{"formula": "KBiO₂", "sg": "#166", "case": "at 15 GPa", "measured": "KBiO2 (C2/c) at ambient pressure: volume 18.92 Å³/atom (diffraction)", "xc": "PET-MAD-S 1.6 (machine-learned potential)", "V/N [Å³ per atom]": 15.0}